{"formula": "rhombohedral CaRu2HfO6", "sg": "R32", "xc": "revTPSS", "remark": "doubtful: it includes the strain energy of another functional's geometry", "formation energy from the elements [eV atom⁻¹]": -1.85}
{"formula": "monoclinic CdHgZn2S4", "sg": "Cm", "xc": "GGA-PBE", "remark": "without LO-TO splitting", "maximum zone-center phonon frequency (no LO-TO splitting) [cm-1]": 309}
{"formula": "Li4WO4", "sg": "I4/m", "xc": "GGA-PBEsol", "ρ_calc [g cm⁻³]": 4.964, "average nearest-neighbour interatomic distance [Å]": 1.906, "length of lattice vector a [Å]": 7.681, "unit-cell edge length c [Å]": 3.125, "average nearest-neighbor distance at the 4-coordinate W site [Å]": 1.922}
{"formula": "1T-RhTe2", "sg": "P-3m1", "measured": "a = 3.92 Å (CdI2 type, high-temperature phase), density = 8.26 g/cm³ (X-ray density)", "xc": "GGA-PBE", "length of lattice vector a [Å]": 3.962, "unit-cell edge length c [Å]": 5.471, "ρ_calc [g cm⁻³]": 7.993, "average nearest-neighbour interatomic distance [Å]": 2.666}
{"formula": "rhombohedral Mg2HgZn2Te5", "sg": "R3m", "case": "R3m order with 12% unlike pairs", "xc": "SevenNet-l3i5 (machine-learned potential)", "formation energy from the elements [eV atom⁻¹]": -0.56}
{"formula": "Al4As3Sb", "sg": "R3m", "case": "at 2 GPa", "xc": "r²SCAN", "electron effective mass m* [m₀]": 0.32}
{"formula": "tetragonal Ba2ZrS4", "sg": "I4/mmm", "case": "-0.5% biaxial strain in the (001) plane", "xc": "PET-OMAD-S (machine-learned potential)", "strain energy [meV atom⁻¹]": 0.569, "average in-plane stress (σxx + σyy)/2 (tensile > 0) [GPa]": -0.680}
{"formula": "cubic argentous fluoride", "sg": "Fm-3m", "case": "on the lattice of NaF", "xc": "GGA-PBEsol", "average nearest-neighbour interatomic distance [Å]": 2.311, "average nearest-neighbor distance at the 6-coordinate Ag site [Å]": 2.311}
{"formula": "columbite titanium(IV) oxide", "case": "-1.5% uniaxial strain along [001], other dimensions held", "xc": "GGA-PBEsol", "strain energy [meV atom⁻¹]": 2.709, "uniaxial stress (+ tensile, − compressive) [GPa]": -5.731}
{"formula": "indium sesquitelluride", "case": "free-standing 2D crystal", "xc": "PET-OMat-S (machine-learned potential)", "average in-plane Young's modulus Y2D [N/m]": 51.95}
{"formula": "rhombohedral B2NP", "sg": "R3m", "case": "Pm order with 50% unlike pairs", "xc": "HSE06@PBE", "calculated bandgap energy [eV]": 1.16}
{"formula": "SrSnS3", "sg": "R3m", "case": "at 1.5 GPa", "xc": "rev-vdW-DF2", "V/N [A^3/atom]": 23.5}
{"formula": "Ta5N6", "sg": "P63/mcm", "case": "+1.6% uniaxial strain along [11-20], other dimensions held", "xc": "GGA-PBE", "calculated bandgap energy [eV]": 0.00}
{"formula": "monoclinic ordered Ga0.25Al0.75N", "sg": "C2/m", "case": "+2% biaxial strain in the (001) plane", "xc": "SevenNet-0+D3(BJ) (machine-learned potential)", "V/N [A^3/atom]": 10.3}
{"formula": "tetragonal LaSiGeTaO8", "sg": "I-4m2", "case": "-0.75% biaxial strain in the (100) plane", "xc": "GGA-PBEsol", "unit-cell edge length c [Å]": 6.086, "ρ_calc [g cm⁻³]": 6.214, "average nearest-neighbour interatomic distance [Å]": 1.794, "d_min(O–first shell) [Å]": 1.667, "maximum first-shell O–neighbour separation r_max [Å]": 1.761, "lattice strain Δd/d0 of the (100) planes [%]": 0.446}
{"formula": "monoclinic Ti2PtAl5", "sg": "P2", "case": "on the lattice of Ti2NiAl5", "xc": "GGA-PBE", "DOS within ~0.2 eV of EF [states/eV per atom]": 0.571}
{"formula": "orthorhombic CdHgZnS3", "sg": "Imm2", "xc": "GGA-PBEsol", "electron effective mass m* [m₀]": 0.08}
{"formula": "hexagonal Ni6BSn2", "sg": "P-62m", "xc": "r²SCAN", "formation energy from the elements [eV atom⁻¹]": -0.13}
{"formula": "monoclinic WMo3S3Te5", "sg": "Pm", "case": "+0.8% biaxial strain in the (001) plane", "xc": "GGA-PBEsol", "mh* (harmonic average over directions) [m₀]": 1.486}
{"formula": "Ge3Bi2Te6", "sg": "R3m", "case": "-0.8% biaxial strain in the (0001) plane", "xc": "rev-vdW-DF2", "DOS within ~0.4 eV of EF [states/eV per atom]": 0.197, "strain energy [meV atom⁻¹]": 0.908, "average in-plane stress (σxx + σyy)/2 (tensile > 0) [GPa]": -0.493}
{"formula": "orthorhombic lead scandium tantalum oxide", "sg": "Pmm2", "xc": "rev-vdW-DF2", "V/N [A^3/atom]": 13.8}
{"formula": "trigonal TiMoAl", "sg": "P3m1", "case": "on the lattice of TiCoAl", "xc": "GGA-PBEsol", "calculated bandgap energy [eV]": 0.00}
{"formula": "monoclinic Zr2CoNiSi4", "sg": "Pm", "case": "-0.75% biaxial strain in the (001) plane", "xc": "GGA-PBEsol", "maximum first-shell Ni–neighbour separation r_max [Å]": 2.582, "lattice strain Δd/d0 of the (001) planes [%]": 0.600}
{"formula": "Zn2PbBi", "sg": "Pm", "xc": "PET-OMat-S (machine-learned potential)", "remark": "doubtful", "bulk modulus [GPa]": 47}
{"formula": "monoclinic In4N2PSb", "sg": "Cm", "case": "+2% biaxial strain in the (001) plane", "xc": "r²SCAN", "maximum first-shell Sb–neighbour separation r_max [Å]": 2.849, "lattice strain Δd/d0 of the (001) planes [%]": -2.433}
{"formula": "spinel dimagnesium silicate", "measured": "volume = 9.36 Å³/atom (diffraction)", "xc": "PET-OMat-S (machine-learned potential)", "V/N [A^3/atom]": 9.7}
{"formula": "trigonal Hf3SnS3Se5", "sg": "P3m1", "xc": "LDA", "calculated bandgap energy [eV]": 0.37}
{"formula": "3C-SiC", "sg": "F-43m", "case": "+3% biaxial strain in the (111) plane, other dimensions held", "measured": "unstrained SiC (zincblende, F-43m): electron mass = 0.31 m_e", "xc": "GGA-PBEsol", "electron effective mass m* [m₀]": 0.30}
{"formula": "tetragonal Pb4HgSe5", "sg": "I4/mmm", "xc": "PET-OMat-S (machine-learned potential)", "second-order elastic constant C44 [GPa]": 12.74, "νH": 0.303}
{"formula": "MoSSe", "case": "free-standing 2D crystal", "xc": "PW91", "lowest optical-branch frequency at the BZ center (negative for an imaginary mode) [cm-1]": 137.4}
{"formula": "TaCu", "sg": "Pm-3m", "case": "started as CsCl type", "xc": "r²SCAN", "ρ_calc [g cm⁻³]": 13.63, "average nearest-neighbour interatomic distance [Å]": 2.685, "length of lattice vector a [Å]": 3.100, "d_min(Cu–any atom) [Å]": 2.685}
{"formula": "trigonal ordered WS1.75Se0.25", "sg": "P3m1", "case": "at 0.5 GPa", "xc": "HSE06@PBE", "calculated bandgap energy [eV]": 1.17}